Relaxed structures from a DFT study of Br on F's site in YF3 (Pnma)

They can include metastable forms and reference structures, such as a clean host or a free molecule. Learned potentials proposed many of the starting structures, and made any amorphous part.

A periodic cell (BrF71Y24), relaxed in r2SCAN with forces of up to 0.11 eV/Å left:
96
Lattice="6.3732 -6.8609 4.3766 -6.3732 -6.8609 -4.3766 6.3732 0 -8.7532" pbc="T T T"
F 2.141 -6.447 -11.564
Y 2.358 -8.55 -10.672
F 1.011 -7.269 -9.231
Br 3.187 -5.147 -9.124
Y 5.54 -8.564 -9.036
Y 5.538 -1.731 -9.035
F 3.334 -8.507 -8.378
Y 0.665 -5.147 -8.307
F 5.3 -10.722 -8.209
F -1.158 -6.45 -8.213
F 5.447 -6.466 -8.117
F 5.448 -3.829 -8.116
F 8.514 -10.709 -7.188
F 2.148 -10.716 -7.092
F 8.495 -6.44 -7.113
F 8.496 -3.854 -7.113
F 0.124 -8.552 -6.93
F 6.537 -8.62 -6.944
F 2.079 -6.411 -6.912
F 2.084 -3.885 -6.909
F 6.537 -1.675 -6.944
Y 4.026 -12.008 -6.813
Y 4.143 -5.146 -6.615
Y 2.349 -8.571 -6.287
Y 8.732 -8.606 -6.295
Y 2.351 -1.723 -6.286
F -0.213 -5.146 -6.187
F 6.192 -12.008 -6.121
F 6.306 -5.147 -6.105
F 4.237 -9.851 -6.039
F -2.181 -7.289 -6.041
F 4.257 -7.309 -6.01
F 4.259 -2.985 -6.009
F 4.238 -0.444 -6.038
F 1.039 -9.884 -4.933
F 7.385 -9.886 -4.853
F -5.351 -7.288 -4.933
F 7.451 -7.318 -4.891
F 1.086 -2.958 -4.851
F 7.451 -2.976 -4.89
F 3.014 -12.008 -4.76
F 1.087 -7.336 -4.849
F -3.369 -5.148 -4.837
F 9.419 -5.146 -4.757
Y -0.84 -8.602 -4.67
F 3.113 -5.148 -4.655
Y 5.547 -8.58 -4.645
Y 5.546 -1.715 -4.644
Y 0.795 -12.008 -4.109
Y 0.903 -5.147 -4.132
Y 7.243 -5.147 -4.08
F -3.054 -8.594 -4.011
F 3.327 -8.58 -3.992
F 9.709 -8.649 -3.998
F -0.997 -6.44 -3.987
F -0.997 -3.855 -3.986
F 3.326 -1.715 -3.992
F -1.081 -10.729 -3.854
F 5.339 -6.427 -3.853
F 5.339 -3.868 -3.853
F 5.215 -10.705 -3.837
F 11.673 -6.433 -3.833
Y -2.301 -5.148 -2.815
F 2.082 -13.294 -2.736
F 2.082 -10.721 -2.736
F 2.143 -6.42 -2.702
F 8.521 -6.439 -2.716
F 2.143 -3.874 -2.704
F 0.15 -8.601 -2.611
F 6.498 -8.604 -2.554
F 0.15 -1.693 -2.612
Y 3.931 -12.008 -2.504
Y 4.042 -5.147 -2.438
Y 2.337 -8.576 -1.937
F -0.145 -5.148 -1.911
Y 2.337 -1.718 -1.937
F -0.175 -12.008 -1.799
F -2.049 -7.347 -1.802
F 6.241 -5.148 -1.808
F -2.05 -2.947 -1.8
F 4.192 -9.867 -1.664
F 4.248 -7.295 -1.682
F 4.247 -3.001 -1.682
F -2.153 -9.874 -1.638
F 1.022 -9.867 -0.557
F 1.057 -7.299 -0.572
F 7.412 -7.272 -0.556
F 1.056 -2.995 -0.572
F 3.059 -5.147 -0.392
Y 5.534 -8.553 -0.293
Y 0.857 -5.147 0.215
Y 0.777 -12.008 0.273
F 3.318 -8.562 0.366
F 5.292 -6.426 0.522
Y 3.993 -5.147 1.926
F 4.218 -7.281 2.74

A periodic cell (BrF71Y24, charge +2), relaxed in r2SCAN with forces of up to 0.24 eV/Å left:
96
Lattice="6.3732 -6.8609 4.3766 -6.3732 -6.8609 -4.3766 6.3732 0 -8.7532" pbc="T T T"
F 2.184 -6.417 -11.524
Y 2.285 -8.606 -10.697
F 4.183 -7.027 -10.228
F 0.969 -7.28 -9.271
Br 3.388 -5.635 -9.047
Y 5.517 -1.737 -8.988
Y 5.587 -8.619 -8.945
F 3.323 -8.477 -8.357
Y 0.608 -5.212 -8.379
F 5.312 -10.732 -8.215
F -1.194 -6.465 -8.224
F 5.411 -3.914 -8.077
F 5.618 -6.532 -7.969
F 2.751 -4.242 -7.825
F 2.141 -10.689 -7.065
F 8.46 -10.717 -7.063
F 8.556 -6.448 -7.133
F 8.537 -3.842 -7.142
F 6.538 -8.686 -6.868
F 0.076 -8.564 -6.948
F 1.955 -6.376 -6.904
F 6.471 -1.74 -6.916
Y 4.034 -11.969 -6.803
Y 4.436 -5.174 -6.351
Y 2.299 -8.554 -6.282
Y 8.724 -8.556 -6.262
Y 2.355 -1.603 -6.291
F -0.239 -5.137 -6.235
F 6.21 -12.013 -6.13
F 4.23 -9.841 -6.051
F 4.218 -7.342 -6.052
F 6.544 -5.101 -6.109
F -2.23 -7.269 -6.032
F 4.118 -2.983 -6.038
F 4.257 -0.418 -6.043
F 1.192 -3.14 -5.203
F 0.989 -9.863 -4.922
F 7.44 -7.311 -4.859
F 7.434 -2.966 -4.856
F 2.989 -12.008 -4.757
F 7.409 -9.928 -4.764
F 1.007 -7.345 -4.82
F -3.394 -5.066 -4.835
Y -0.898 -8.589 -4.666
F 3.039 -5.17 -4.689
F 9.433 -5.125 -4.733
Y 5.53 -8.604 -4.647
Y 5.496 -1.726 -4.632
Y 0.861 -5.179 -4.163
Y 0.766 -11.981 -4.115
F 3.296 -8.562 -4.024
F 9.682 -8.574 -3.975
F 5.282 -6.367 -4.004
Y 7.269 -5.125 -4.023
F 5.266 -3.909 -3.995
F -0.928 -3.782 -4.013
F 3.267 -1.677 -4.027
F 5.202 -10.735 -3.873
F -3.044 -8.552 -3.942
F -1.098 -6.404 -3.92
F -1.114 -10.71 -3.842
F 11.673 -6.435 -3.817
Y -2.334 -4.933 -2.865
F 2.081 -3.849 -2.766
F 2.028 -13.27 -2.717
F 2.041 -10.699 -2.748
F 2.089 -6.397 -2.695
F 8.526 -6.381 -2.673
F 0.141 -1.73 -2.684
F 6.486 -8.527 -2.581
Y 3.888 -11.997 -2.521
F 0.027 -8.535 -2.532
Y 3.994 -5.131 -2.461
Y 2.298 -8.574 -1.981
Y 2.29 -1.705 -1.962
F -0.222 -5.122 -1.876
F 6.207 -5.144 -1.864
F -0.183 -11.991 -1.786
F 4.175 -9.847 -1.703
F 4.208 -7.281 -1.726
F 4.207 -2.983 -1.723
F -2.164 -9.752 -1.622
F -2.134 -3.035 -1.64
F 1.025 -2.985 -0.563
F 1.054 -9.879 -0.521
F 1.096 -7.332 -0.549
F 7.403 -7.276 -0.544
F 1.007 -0.449 -0.528
Y 5.519 -8.515 -0.364
F 3.067 -5.126 -0.429
Y 0.913 -5.151 0.167
Y 0.779 -12.035 0.279
F 3.383 -8.638 0.429
F 5.273 -6.41 0.505
Y 4.013 -5.134 1.956
F 4.256 -7.306 2.747

A periodic cell (BrF71Y24, charge +4), relaxed in r2SCAN with forces of up to 0.24 eV/Å left:
96
Lattice="6.3732 -6.8609 4.3766 -6.3732 -6.8609 -4.3766 6.3732 0 -8.7532" pbc="T T T"
F 2.164 -6.374 -11.312
Y 2.338 -8.607 -10.484
F 4.239 -7.287 -10.187
Br 3.554 -4.238 -9.714
F 1.021 -7.293 -9.056
Y 5.56 -8.608 -8.932
Y 5.582 -1.504 -8.899
F 2.92 -5.694 -8.611
F 4.941 -3.995 -8.419
F 3.297 -8.571 -8.277
Y 0.619 -5.176 -8.303
F -1.2 -6.483 -8.186
F 5.332 -13.22 -8.148
F 5.326 -10.729 -8.146
F 5.413 -6.415 -8.073
F 8.542 -3.756 -7.179
F 2.089 -10.773 -6.991
F 8.422 -6.319 -7.035
F 2.149 -3.995 -6.967
F 8.761 -10.75 -6.861
F 6.519 -8.611 -6.867
F 6.525 -1.692 -6.862
Y 3.996 -12.021 -6.756
F 0.125 -8.514 -6.777
Y 4.105 -5.271 -6.481
Y 2.388 -8.695 -6.257
Y 8.629 -8.354 -6.272
Y 2.322 -1.723 -6.293
F 1.918 -6.451 -6.186
F -0.284 -5.097 -6.231
F 6.248 -12.017 -6.074
F 6.244 -4.972 -6.15
F 4.289 -3.015 -6.094
F 4.23 -0.477 -6.054
F 4.253 -9.907 -6.008
F 4.263 -7.4 -6.032
F -2.277 -7.323 -5.931
F 1.019 -2.934 -4.854
F 7.423 -9.911 -4.816
F 1.067 -9.832 -4.808
Y -0.903 -8.88 -4.768
F -5.245 -7.291 -4.812
F 7.359 -7.269 -4.834
F -3.403 -5.217 -4.775
F 7.42 -2.987 -4.792
F 2.975 -12.033 -4.712
F 9.372 -5.127 -4.69
Y 5.509 -8.616 -4.575
Y 5.494 -1.741 -4.617
F 3.211 -4.908 -4.545
F -0.323 -6.813 -4.258
Y 1.017 -5.058 -4.333
Y 0.755 -12.091 -4.077
F 3.238 -8.604 -4.039
F 9.707 -8.641 -4.04
Y 7.178 -5.132 -4.021
F 3.273 -1.776 -4.021
F 5.245 -6.4 -3.885
F -1.053 -4.16 -3.922
F -1.128 -10.827 -3.832
F 5.188 -10.736 -3.841
F -2.746 -8.219 -3.665
F 5.323 -3.797 -3.704
Y -2.061 -6.028 -3.194
F 2.074 -6.518 -2.935
F 2.028 -13.34 -2.716
F 1.997 -10.777 -2.663
F 8.485 -6.462 -2.679
F 1.942 -3.948 -2.619
F 0.027 -1.661 -2.555
Y 3.862 -12.019 -2.51
F 0.049 -8.675 -2.516
F 6.464 -8.632 -2.541
Y 3.971 -5.212 -2.39
Y 2.189 -1.746 -2.06
Y 2.251 -8.624 -1.967
F -0.299 -5.389 -1.847
F 6.172 -5.148 -1.76
F -1.908 -2.866 -1.767
F -0.185 -12.041 -1.7
F 4.152 -7.357 -1.678
F 4.115 -9.901 -1.614
F 3.973 -3.052 -1.572
F -2.155 -9.864 -1.548
F 1.084 -7.332 -0.518
F 7.354 -7.326 -0.523
F 0.835 -2.997 -0.494
F 2.986 -5.242 -0.398
F 1.131 -9.88 -0.345
Y 5.434 -8.599 -0.269
Y 0.864 -5.179 0.151
Y 0.81 -11.984 0.34
F 3.326 -8.566 0.535
F 5.233 -6.466 0.563
Y 3.989 -5.107 2.014
F 4.191 -7.228 2.821

A periodic cell (BrF71Y24, charge -2), relaxed in r2SCAN with forces of up to 0.28 eV/Å left:
96
Lattice="6.3732 -6.8609 4.3766 -6.3732 -6.8609 -4.3766 6.3732 0 -8.7532" pbc="T T T"
Y 2.354 -8.53 -10.66
F 0.947 -7.286 -9.377
Br 3.088 -5.144 -9.181
Y 5.54 -8.562 -9.058
Y 5.542 -1.73 -9.058
F 3.4 -8.682 -8.411
F 5.288 -10.717 -8.308
F -1.104 -6.449 -8.154
F 5.363 -6.502 -8.061
F 5.362 -3.788 -8.06
Y 0.791 -5.146 -7.879
F 2.086 -6.901 -7.264
F 2.085 -3.39 -7.263
F 2.178 -10.757 -7.089
F 8.466 -6.444 -7.073
F 8.466 -3.845 -7.074
F 6.555 -8.585 -7.012
F 6.556 -1.706 -7.011
Y 4.103 -12.006 -6.855
F 0.085 -8.608 -6.884
Y 3.967 -5.147 -6.574
F 6.253 -12.008 -6.369
Y 8.726 -8.622 -6.284
Y 2.401 -8.697 -6.25
Y 2.399 -1.595 -6.249
F 6.282 -5.147 -6.076
F 4.321 -9.9 -6.031
F -2.2 -7.29 -6.004
F -0.482 -5.147 -6.033
F 4.322 -0.393 -6.031
F 4.225 -7.33 -5.923
F 4.226 -2.961 -5.923
F 7.32 -9.867 -5
F 1.031 -9.924 -4.911
F 1.145 -7.403 -4.898
F -5.332 -7.29 -4.935
F 7.457 -7.316 -4.874
F -3.334 -5.145 -4.854
F 7.457 -2.977 -4.875
F 1.145 -2.887 -4.896
F 3.018 -12.007 -4.775
F 9.411 -5.145 -4.775
Y -0.824 -8.579 -4.662
Y 5.573 -8.593 -4.605
Y 5.575 -1.699 -4.605
F 3.367 -5.145 -4.46
Y 1.104 -5.146 -4.4
Y 0.776 -12.006 -4.068
Y 7.231 -5.146 -4.085
F 3.349 -8.664 -3.954
F -3.057 -8.616 -4.01
F 9.774 -8.471 -4.034
F 3.35 -1.628 -3.953
F -1.097 -10.734 -3.875
F -0.89 -6.469 -3.916
F 11.66 -6.435 -3.932
F -0.891 -3.823 -3.917
F 5.269 -10.704 -3.777
F 5.405 -6.452 -3.765
F 5.406 -3.84 -3.765
F -4.158 -6.459 -2.865
Y -2.208 -5.146 -2.801
F 2.064 -13.303 -2.727
F 2.064 -10.709 -2.727
F 2.164 -6.439 -2.711
F 8.551 -6.396 -2.712
F 2.164 -3.852 -2.711
F 0.169 -8.625 -2.608
F 0.169 -1.665 -2.609
Y 3.889 -12.006 -2.544
F 6.459 -8.545 -2.508
Y 4.054 -5.146 -2.357
Y 2.341 -8.547 -1.911
Y 2.341 -1.744 -1.909
F -0.168 -12.006 -1.829
F -2.046 -7.361 -1.794
F 6.262 -5.145 -1.763
F -2.046 -2.928 -1.795
F -2.138 -9.878 -1.719
F 4.173 -9.862 -1.627
F 4.245 -7.297 -1.648
F -0.311 -5.144 -1.622
F 4.245 -2.995 -1.647
F 1.041 -9.861 -0.559
F 1.04 -7.273 -0.557
F 1.04 -3.017 -0.556
F 7.403 -7.227 -0.535
Y 5.549 -8.574 -0.286
F 3.003 -5.145 -0.335
Y 0.815 -12.005 0.296
Y 0.751 -5.145 0.322
F 3.316 -8.536 0.367
F 5.275 -6.417 0.502
F 2.215 -10.692 1.511
Y 3.969 -5.144 1.91
F 4.235 -7.274 2.658

A periodic cell (BrF71Y24, charge -2, atomic moments summing to 1.6 μB), relaxed in r2SCAN with forces of up to 0.35 eV/Å left:
96
Lattice="6.3732 -6.8609 4.3766 -6.3732 -6.8609 -4.3766 6.3732 0 -8.7532" pbc="T T T"
F 2.189 -6.456 -11.608
Y 2.364 -8.537 -10.674
F 0.972 -7.297 -9.344
Br 3.195 -5.146 -9.184
Y 5.546 -8.554 -9.051
Y 5.546 -1.736 -9.05
F 3.355 -8.598 -8.41
F 5.305 -10.723 -8.256
Y 0.752 -5.146 -8.281
F -1.133 -6.474 -8.208
F 5.392 -6.554 -8.084
F 5.391 -3.737 -8.083
F 8.564 -10.696 -7.231
F 2.16 -10.754 -7.113
F 1.966 -6.768 -7.097
F 8.483 -6.451 -7.075
F 8.483 -3.839 -7.075
F 1.966 -3.525 -7.095
F 6.549 -8.614 -6.982
F 6.549 -1.677 -6.981
F 0.094 -8.612 -6.896
Y 4.063 -12.006 -6.846
Y 3.704 -5.146 -6.596
Y 2.37 -8.68 -6.272
Y 8.737 -8.614 -6.297
Y 2.369 -1.611 -6.272
F 6.251 -12.005 -6.24
F -0.278 -5.148 -6.175
F 4.29 -9.883 -6.053
F 6.296 -5.147 -6.141
F 4.289 -0.408 -6.053
F -2.167 -7.281 -6.004
F 4.186 -7.329 -5.945
F 4.185 -2.962 -5.945
F 7.348 -9.853 -4.966
F 1.046 -9.926 -4.909
F -5.335 -7.276 -4.939
F 7.459 -7.317 -4.892
F -3.349 -5.146 -4.869
F 7.458 -2.974 -4.892
F 3.025 -12.006 -4.781
F 1.16 -7.416 -4.839
F 9.421 -5.145 -4.775
F 1.16 -2.874 -4.837
Y -0.808 -8.583 -4.661
Y 5.554 -8.561 -4.636
Y 5.554 -1.73 -4.636
F 3.345 -5.144 -4.392
Y 1.081 -5.146 -4.3
Y 0.802 -12.006 -4.057
Y 7.214 -5.146 -4.144
F -3.043 -8.602 -4.013
F 9.729 -8.556 -4.032
F -0.877 -6.458 -3.965
F -0.878 -3.836 -3.967
F -1.083 -10.73 -3.858
F 3.358 -8.645 -3.946
F 11.678 -6.428 -3.879
F 3.359 -1.646 -3.945
F 5.241 -10.678 -3.831
F 5.407 -6.451 -3.765
F 5.407 -3.841 -3.766
Y -2.203 -5.146 -2.851
F 2.112 -13.292 -2.727
F 2.112 -10.719 -2.727
F 2.151 -6.436 -2.657
F 8.533 -6.399 -2.737
F 2.151 -3.855 -2.656
F 0.175 -8.634 -2.604
F 0.175 -1.657 -2.603
Y 3.972 -12.006 -2.526
F 6.468 -8.541 -2.519
Y 4.067 -5.146 -2.322
Y 2.351 -8.558 -1.907
Y 2.351 -1.732 -1.907
F -0.159 -12.006 -1.817
F -2.033 -7.378 -1.834
F -2.033 -2.912 -1.834
F -2.139 -9.887 -1.674
F -0.274 -5.146 -1.667
F 6.261 -5.145 -1.742
F 4.206 -9.871 -1.628
F 4.254 -7.303 -1.64
F 4.254 -2.99 -1.64
F 1.039 -9.874 -0.562
F 1.06 -7.301 -0.537
F 7.418 -7.224 -0.533
F 1.059 -2.99 -0.538
Y 5.565 -8.569 -0.284
F 3.01 -5.144 -0.312
Y 0.813 -12.006 0.29
Y 0.717 -5.145 0.346
F 3.331 -8.551 0.364
F 5.289 -6.421 0.518
Y 3.971 -5.145 1.907
F 4.234 -7.265 2.703

A periodic cell (BrF71Y24, charge -4), relaxed in r2SCAN with forces of up to 0.11 eV/Å left:
96
Lattice="6.3732 -6.8609 4.3766 -6.3732 -6.8609 -4.3766 6.3732 0 -8.7532" pbc="T T T"
Y 2.353 -8.541 -10.699
F 0.994 -7.33 -9.258
Br 3.016 -5.142 -9.102
Y 5.501 -8.614 -8.99
Y 5.5 -1.678 -8.991
Y 0.383 -5.146 -8.467
F 3.328 -8.509 -8.317
F 5.33 -10.715 -8.185
F -1.038 -6.84 -7.862
F 5.392 -6.578 -7.929
F 5.398 -3.709 -7.918
F 8.384 -6.491 -7.19
F 8.387 -3.8 -7.191
F 2.254 -10.714 -7.059
F 0.204 -8.718 -6.888
F 6.55 -8.629 -6.945
F 6.551 -1.66 -6.943
F 2.076 -6.446 -6.788
F 2.071 -3.847 -6.784
Y 4.092 -5.146 -6.659
Y 4.271 -12.007 -6.497
F 6.576 -12.01 -6.392
Y 8.725 -8.608 -6.323
Y 2.374 -8.609 -6.228
F -0.285 -5.149 -6.185
Y 2.373 -1.682 -6.227
F 4.324 -9.784 -5.963
F 4.323 -0.508 -5.965
F -2.293 -7.313 -5.938
F 4.231 -7.289 -5.901
F 6.209 -5.149 -5.935
F 4.229 -3.003 -5.901
F -3.463 -5.144 -5.03
F 9.257 -5.142 -4.953
F 0.984 -9.912 -4.886
F 7.363 -9.824 -4.886
F 7.495 -7.288 -4.872
F 7.495 -3.006 -4.875
F 2.745 -12.006 -4.777
F 1.067 -7.405 -4.818
F 1.067 -2.885 -4.814
Y -0.878 -8.583 -4.671
Y 5.594 -8.485 -4.604
F 3.194 -5.147 -4.646
Y 5.595 -1.807 -4.608
Y 0.963 -5.146 -4.346
Y 0.682 -12.005 -4.005
F -3.083 -8.695 -4.01
F 3.3 -8.617 -3.983
F -0.972 -6.477 -3.995
Y 7.318 -5.147 -3.994
F -0.968 -3.811 -3.991
F 3.302 -1.677 -3.982
F -1.191 -10.72 -3.865
F 9.7 -8.648 -3.942
F 5.385 -6.415 -3.765
F 11.703 -6.438 -3.809
F 5.385 -3.878 -3.766
F 5.34 -10.309 -3.476
F -4.081 -6.499 -2.878
F 2.039 -13.319 -2.752
F 2.04 -10.69 -2.754
F 2.25 -6.474 -2.804
F 2.245 -3.819 -2.801
Y 3.942 -12.005 -2.734
F 8.628 -6.44 -2.683
F 0.113 -8.68 -2.63
F 0.113 -1.607 -2.629
F 6.58 -8.431 -2.509
Y -1.998 -5.144 -2.531
Y 4.037 -5.146 -2.425
F 0.276 -5.154 -2.301
Y 2.306 -8.578 -1.946
Y 2.307 -1.71 -1.948
F -0.246 -12.006 -1.821
F -2.032 -7.439 -1.763
F -2.036 -2.845 -1.769
F 4.254 -7.306 -1.698
F 6.227 -5.144 -1.742
F 4.251 -2.985 -1.698
F -2.218 -9.919 -1.615
F 4.078 -9.838 -1.556
F 0.948 -7.31 -0.667
F 0.951 -2.979 -0.668
F 1.018 -9.84 -0.556
F 1.019 -0.451 -0.554
F 7.358 -7.236 -0.508
F 2.994 -5.147 -0.459
Y 5.496 -8.566 -0.293
Y 0.591 -5.144 -0.036
Y 0.921 -12.008 0.245
F 3.288 -8.451 0.365
F 5.183 -6.43 0.512
F 2.288 -10.651 1.496
Y 3.804 -5.146 1.832
F 4.154 -7.23 2.764

A periodic cell (BrF71Y24, charge -3, atomic moments summing to 0.9 μB), relaxed in r2SCAN with forces of up to 0.32 eV/Å left:
96
Lattice="6.3732 -6.8609 4.3766 -6.3732 -6.8609 -4.3766 6.3732 0 -8.7532" pbc="T T T"
Y 2.363 -8.547 -10.665
F 0.993 -7.354 -9.3
Br 2.983 -5.148 -9.148
Y 5.52 -8.584 -9.024
Y 5.52 -1.707 -9.023
Y 0.277 -5.146 -8.491
F 3.344 -8.51 -8.35
F 5.315 -10.693 -8.218
F 5.4 -6.457 -8.141
F 5.399 -3.835 -8.141
F -1.042 -6.92 -7.852
F 8.453 -6.447 -7.164
F 8.453 -3.843 -7.165
F 2.24 -10.705 -7.073
F 6.568 -8.549 -6.991
F 6.567 -1.744 -6.991
F 0.215 -8.768 -6.89
F 2.15 -6.471 -6.816
F 2.152 -3.822 -6.816
Y 4.056 -5.147 -6.679
Y 4.239 -12.006 -6.521
F 6.528 -12.008 -6.44
Y 8.736 -8.606 -6.289
Y 2.381 -8.592 -6.237
Y 2.381 -1.7 -6.237
F -0.206 -5.144 -6.082
F 6.262 -5.146 -6.077
F 4.313 -9.769 -5.972
F 4.312 -7.274 -5.997
F 4.312 -3.019 -5.995
F 4.312 -0.523 -5.974
F -2.281 -7.342 -5.882
F 1.016 -9.886 -4.859
F 7.366 -9.801 -4.924
F 7.501 -7.257 -4.898
F 9.288 -5.144 -4.941
F 7.501 -3.035 -4.899
F 2.729 -12.004 -4.817
F 1.044 -7.366 -4.828
F -3.36 -5.145 -4.815
F 1.044 -2.925 -4.829
Y -0.861 -8.6 -4.682
Y 5.602 -8.469 -4.629
F 3.133 -5.146 -4.629
Y 5.602 -1.822 -4.629
Y 0.891 -5.145 -4.196
Y 0.74 -12.005 -4.024
F -3.059 -8.69 -3.963
F 9.716 -8.645 -3.974
F 3.299 -8.51 -3.997
Y 7.324 -5.146 -4.001
F 3.299 -1.78 -3.998
F -1.148 -10.719 -3.859
F -0.972 -6.458 -3.915
F -0.973 -3.831 -3.915
F 11.687 -6.459 -3.842
F 5.368 -6.386 -3.814
F 5.369 -3.905 -3.814
F 5.33 -10.232 -3.476
F -4.172 -6.513 -2.881
Y 4.053 -12.006 -2.792
Y -2.317 -5.145 -2.798
F 2.06 -13.33 -2.731
F 2.062 -10.68 -2.731
F 2.12 -6.413 -2.715
F 8.614 -6.449 -2.696
F 2.12 -3.875 -2.716
F 0.101 -8.628 -2.599
F 0.099 -1.66 -2.6
F 6.589 -8.383 -2.513
Y 4.023 -5.145 -2.442
Y 2.315 -8.582 -1.952
Y 2.314 -1.706 -1.952
F -0.153 -5.144 -1.874
F -0.225 -12.006 -1.824
F -2.051 -7.355 -1.769
F 6.216 -5.145 -1.752
F -2.051 -2.936 -1.768
F 4.224 -7.274 -1.699
F 4.223 -3.015 -1.699
F -2.182 -9.891 -1.631
F 4.092 -9.808 -1.505
F 1.018 -9.843 -0.571
F 1.019 -7.288 -0.601
F 1.019 -3 -0.601
F 1.017 -0.446 -0.571
F 7.391 -7.264 -0.483
F 3.013 -5.145 -0.414
Y 5.512 -8.55 -0.306
Y 0.835 -12.006 0.207
Y 0.8 -5.145 0.214
F 3.315 -8.459 0.414
F 5.225 -6.43 0.516
F 2.203 -10.639 1.495
Y 3.926 -5.145 1.898
F 4.191 -7.262 2.746

A periodic cell (BrF71Y24, charge -1, atomic moments summing to 0.8 μB), relaxed in r2SCAN with forces of up to 0.15 eV/Å left:
96
Lattice="6.3732 -6.8609 4.3766 -6.3732 -6.8609 -4.3766 6.3732 0 -8.7532" pbc="T T T"
F 2.14 -6.478 -11.572
Y 2.353 -8.544 -10.679
F 1.006 -7.287 -9.22
Br 3.143 -5.136 -9.089
Y 5.532 -8.583 -9.025
Y 5.533 -1.723 -9.025
F 3.332 -8.524 -8.361
Y 0.643 -5.155 -8.286
F 5.312 -10.733 -8.206
F -1.179 -6.472 -8.215
F 5.449 -6.506 -8.059
F 5.456 -3.797 -8.053
F 8.512 -10.685 -7.2
F 2.153 -10.724 -7.1
F 8.478 -6.455 -7.133
F 8.48 -3.849 -7.133
F 0.12 -8.556 -6.932
F 6.524 -8.639 -6.936
F 2.056 -6.428 -6.885
F 2.045 -3.884 -6.872
F 6.525 -1.666 -6.932
Y 4.035 -12.015 -6.817
Y 4.155 -5.156 -6.598
Y 2.343 -8.581 -6.283
Y 8.724 -8.622 -6.302
Y 2.34 -1.729 -6.281
F -0.251 -5.157 -6.166
F 6.186 -12.014 -6.105
F 6.324 -5.157 -6.091
F 4.236 -9.862 -6.045
F -2.194 -7.304 -6.048
F 4.24 -7.332 -5.988
F 4.237 -2.98 -5.989
F 4.235 -0.448 -6.047
F 1.025 -9.899 -4.945
F 7.45 -7.325 -4.891
F -3.437 -5.153 -4.899
F 7.452 -2.984 -4.893
F 3 -12.015 -4.776
F 7.373 -9.881 -4.843
F 1.085 -7.362 -4.834
F 9.413 -5.152 -4.763
F 1.083 -2.941 -4.825
Y -0.85 -8.599 -4.667
Y 5.543 -8.592 -4.644
F 3.113 -5.157 -4.644
Y 5.545 -1.717 -4.647
Y 0.908 -5.153 -4.16
Y 0.782 -12.014 -4.098
Y 7.245 -5.154 -4.083
F -3.064 -8.62 -4.019
F 3.322 -8.607 -3.997
F 9.703 -8.648 -3.985
F -0.999 -6.473 -3.997
F -1.001 -3.837 -4
F 3.323 -1.701 -3.998
F -1.095 -10.736 -3.853
F 5.195 -10.698 -3.836
F 5.348 -6.439 -3.846
F 11.685 -6.434 -3.831
F 5.347 -3.869 -3.848
F 2.073 -13.31 -2.759
F 2.073 -10.719 -2.759
F 2.195 -6.449 -2.729
F 8.526 -6.446 -2.724
Y -2.189 -5.155 -2.662
F 2.197 -3.859 -2.729
F 0.149 -8.626 -2.62
F 6.492 -8.616 -2.553
F 0.149 -1.676 -2.617
Y 3.916 -12.014 -2.486
Y 4.047 -5.154 -2.436
F 0.079 -5.152 -2.052
Y 2.334 -8.582 -1.941
Y 2.335 -1.724 -1.942
F -0.183 -12.014 -1.804
F -2.044 -7.391 -1.783
F 6.247 -5.152 -1.81
F -2.042 -2.905 -1.793
F 4.178 -9.863 -1.671
F 4.261 -7.306 -1.685
F 4.261 -3.002 -1.685
F -2.169 -9.896 -1.628
F 1.016 -9.865 -0.568
F 1.031 -7.306 -0.595
F 7.394 -7.267 -0.57
F 1.034 -2.997 -0.595
F 1.02 -0.441 -0.565
F 3.056 -5.153 -0.402
Y 5.52 -8.569 -0.286
Y 0.817 -5.152 0.163
Y 0.826 -12.014 0.283
F 3.303 -8.545 0.355
F 5.277 -6.431 0.524
Y 3.964 -5.152 1.91
F 4.2 -7.269 2.751
